1. Ca3GeO5 in P-43m, cubic, (001) in-plane biaxial strain of -1.5%: HSE calculated smallest direct gap 4.180 eV, energy relative to the unstrained cell 2.080 meV/atom, mean in-plane stress, positive in tension -1.433 GPa
2. Sn2PdCo in P-3m1, trigonal: GGA-PBEsol (remark: without LO-TO splitting) highest zone-center phonon frequency 234 cm-1
3. Zn6Te5Se in I222, orthorhombic: r²SCAN lattice constant a 4.277 Å, lattice constant b 7.315 Å, lattice constant c 19.21 Å, density 6.128 g/cm³, mean distance to the nearest neighbour 2.618 Å
4. BiTe2I4 in P-1, triclinic: HSE06+D3 volume 45 Å³/atom
5. Hf3Pt in Pm-3n: r²SCAN formation energy -0.6 eV/atom
6. GaLaO3 in Pm-3m, cubic: HSE calculated smallest direct gap 5.016 eV; vs measured: GaLaO3 (Pnma): band gap 4.4 eV
7. CoNa5SeO2 in P4/mmm, tetragonal: MACE-MPA-0 (machine-learned potential) elastic constant C44 14.90 GPa, Poisson's ratio (Hill average) 0.265, longitudinal speed of sound in a polycrystal 4.721 km/s, transverse speed of sound in a polycrystal 2.670 km/s, elastic Debye temperature 326.0 K
8. NiPtZr2Si4 in Cmc21, orthorhombic, Cmc21-ordered, unlike-pair fraction 100%: LDA (remark: doubtful: it includes the strain energy of another functional's geometry) formation energy -0.6 eV/atom
9. V2MgO5 in Cmcm, orthorhombic, at 3 GPa: GGA-PBEsol (remark: doubtful) mean electron effective mass 2.20 m_e
10. ordered Cd0.5Hg0.5S in P21/m, monoclinic: HSE (remark: doubtful: it includes the strain energy of another functional's geometry) formation energy -0.4 eV/atom
11. W4Te7S in Pm, +1.5% biaxial strain in the (001) plane: HSEsol density of states within about 0.4 eV of the Fermi level 0.165 states/eV per atom
12. TiAl2SrO6 in R32, rhombohedral, fixed SrAl2ZrO6 cell: GGA-PBEsol hole mass (harmonic mean over directions) 1.048 m_e
13. ZnCd2PbSe4 in P1, triclinic: LDA (remark: doubtful: it includes the strain energy of another functional's geometry) formation energy -0.4 eV/atom
14. c-BN: LDA hole mass (harmonic mean over directions) 0.524 m_e
15. MnCoZn2 in P4/mmm: GGA-PBEsol net magnetic moment 1.1 μB/atom
16. ordered Ge0.5Sn0.5PbC in I-4m2, tetragonal: HSE formation energy 1.1 eV/atom